LiAgS in Fddd
functional: r²SCAN
4d orbital population per Ag atom (occupied states): 9.8
silver 4d band centre (filled states only, valence band top at zero): -3.56 eV
3p orbital population per S atom (occupied states): 5.2
sulfur 3p band centre (filled states only, valence band top at zero): -2.52 eV

Zr2MnFe in Fm-3m
functional: r²SCAN
Zr 4d partial density of states at the Fermi level per eV per Zr atom: 0.87
Mn 3d partial density of states at the Fermi level per eV per Mn atom: 1.06
Fe 3d partial density of states at the Fermi level per eV per Fe atom: 0.65

SrCa2Mg2Ga2 in R-3m
functional: r²SCAN
plasma energy: 2.17 eV
rms band velocity at the Fermi level: 4.06 ×10⁵ m/s
ρ0λ product: 46.0 ×10⁻¹⁶ Ω m²
smallest intraband plasma frequency: 2.06 eV
maximum plasma frequency: 2.23 eV
ρ0λ along the best axis: 43.4 ×10⁻¹⁶ Ω m²

Rh2GeSb in Pmn21
functional: r²SCAN
shortest Rh–Ge distance: 2.48 angstrom
shortest Rh–Sb distance: 2.57 angstrom

DyCo2Ge2 in I4/mmm
functional: r²SCAN
principal component of the electric field gradient at the cobalt site: 2.20 ×10²¹ V/m²
asymmetry parameter of the electric field gradient at Co: 0.93
Co NQCC (absolute value): 22.4 MHz
Co NQR frequency ν_NQR (highest line): 4.35 MHz
principal component of the electric field gradient at the germanium site: 7.89 ×10²¹ V/m²
asymmetry parameter of the electric field gradient at Ge: 0.07

Ba2TeSe in R-3m
functional: r2SCAN + SOC
band gap Eg including spin-orbit coupling (r2SCAN): 1.79 eV

Sr3Ca2Au in Immm
functional: r²SCAN
mean atomic volume: 45 A^3/atom

K2Ge4O7 in P-3m1
functional: HSE06
computed band-gap energy: 4.3 eV

BaIr2B2 in Fddd
functional: r²SCAN
DOS at the Fermi level: 0.22 per eV per atom

HoReB4 in Pbam
functional: r²SCAN
incompressibility: 244 GPa

Y3ScRu8 in R3m
functional: r²SCAN
ΔEf: -0.3 eV per atom

Na3(H2SO4)(HSO4)3 in P1
functional: HSE06
computed band-gap energy: 7.8 eV

EuScGe in I4/mmm
functional: r²SCAN
elastic shear modulus: 37.8 GPa
Young's modulus (Y): 91.0 GPa
Poisson coefficient: 0.20
crystallographic density Dx: 5.82 g/cc
hydrostatic bulk modulus: 51.2 GPa
AU: 0.31

NaCaInBr4 in Imma
functional: r2SCAN+rVV10
b-axis hole effective mass: 0.81 m_0
hole eff. mass (a direction): 1.3 m_0
mh* along c: 7.6 m_0

RbLiCoCl4 in P21/m
functional: HSE06
highest Co on-site moment magnitude within atom-centered spheres: 2.58 Bohr magnetons

LiNb6Cl19 in Pmma
functional: r2SCAN+rVV10
mean atomic volume: 23 A^3/atom
experiment: volume = 23.55 Å³/atom (diffraction)